Compound  Symmetry  System  Functional  Remark  Result  observed
tetragonal PdTi2Zn  P4/mmm, #123  (110) face, 4.5 Å thick film  DFT (PBEsol)  -  mean density of states in a window of roughly ±0.2 eV centred on EF 1.707 states/eV per atom  -
orthorhombic AlAs2In  Ima2, #46  Al_As^× (next to 1 Al and 3 In), periodic cell with 32 atoms  DFT (PBE)  doubtful: the moment doesn't fit the electron count, so bands are partly filled on this k-mesh  net spin magnetic moment per cell 0.563 μ_B; maximum spin magnetic moment on a single atom 0.059 μ_B  -
orthorhombic LiHS (lithium hydrosulfide)  Pmc2_1, #26  Br_S (site 1 of 2), 1 out of 8  DFT (PBE)  -  net spin magnetic moment per cell 1 μ_B; maximum spin magnetic moment on a single atom 0.324 μ_B  -
orthorhombic Mg2O3Zn  Immm, #71  V_Mg^×, 30-atom cell, μi = μi(pure element)  DFT (PBE)  -  defect formation energy 7.2 eV  -
InTe  -  sheet  HSE03  -  calculated VBM–CBM gap 1.6 eV  -
hexagonal MoNbS2Se2  P-6m2, #187  V_Mo^×, 24-atom cell, μi = μi(pure element)  PBE+D3(BJ)  -  defect formation energy 5.2 eV  -
3R-MoS2  R3m  sheet, 3 layers  HSE06@PBE  doubtful  ionization potential 5.5 eV  MoS2 (2H monolayer, P63/mmc): ionisation energy = 6.02 eV (monolayer, UPS)
B1 magnesium oxide  -  (110) face, 9.0 Å thick film  DFT (PBE)  -  surface formation energy 2.1 J/m^2  MgO (Fm-3m): mean surface energy = 1 J/m² (298 K)
monoclinic AsGaInP  Cm, #8  -  HSE06@PBE  -  calculated minimum direct band gap 1.188 eV  -
tetragonal Cr2O6V  P4_2/mnm, #136  Nb_V, 1 out of 4  r2SCAN meta-GGA  -  net spin magnetic moment per cell 20 μ_B; maximum spin magnetic moment on a single atom 2.456 μ_B  -
L12 In3Y  -  V_In^×, periodic cell with 32 atoms  r2SCAN meta-GGA  -  mean density of states in a window of roughly ±0.4 eV centred on EF 0.388 states/eV per atom  -
orthorhombic TiO2 (titanium dioxide)  Pnma, #62  (010) face, 7.5 Å thick film  r2SCAN meta-GGA  -  calculated minimum direct band gap 3.758 eV  bulk TiO2 (anatase, I41/amd): smallest direct gap = 3.98 eV (experiment quoted from earlier work)
monoclinic Ga3InP4  Cm, #8  (010) face, 3.9 Å thick film  DFT (PBEsol)  -  average nearest-neighbor distance 2.314 Å; film thickness (nucleus to nucleus) 2.523 Å; shortest interatomic contact 2.286 Å  -
CrB-type calcium monosilicide  -  -  DFT (PBEsol)  -  a-axis length 4.485 Å; length of lattice vector b 10.66 Å; cell parameter along the c axis 3.869 Å; density 2.447 g cm⁻³; average nearest-neighbor distance 2.745 Å; shortest interatomic contact 2.435 Å  a = 4.59, b = 10.795, c = 3.91 Å (diffraction, on the paper's own axes), density = 2.39 g/cm³ (orthorhombic, 298 K)
hexagonal AuMg3  P6_3/mmc, #194  (0001) face, 12.9 Å thick film  DFT-LDA  -  calculated VBM–CBM gap 0.0 eV  -
full-Heusler Ga2IrLi  -  -  DFT-LDA  doubtful: it includes the strain energy of another functional's geometry  ΔEf -0.5 eV atom⁻¹  -